## MnAlO3 (P-1)
PBE results
net magnetic moment: 0.00 μB/atom

## Mn3Rh3Sn2 (P4mm), on the lattice of Mn3Fe3Sn2
LDA (VWN) results
net magnetic moment: 0.85 μB/atom

## Ti3Co3Ge2Si (P-62m)
LAK results
net magnetic moment: 0.35 μB/atom

## C15 ZrFe2 (Fd-3m)
PBE results
net magnetic moment: 0.96 μB/atom
experiment: net moment 1.05 μB/atom (at 4.2 K)

## Ag2V3BiO8 (P2/c)
r2SCAN results
net magnetic moment: 0.14 μB/atom

## H4CoO2BrCl (Cm)
HSE06 results
net magnetic moment: 0.33 μB/atom

## Cs2TiPAs (Immm)
PBE results
net magnetic moment: 0.16 μB/atom

## InFeO3 (R3c), moments aligned ferromagnetically
r2SCAN results
net magnetic moment: 0.92 μB/atom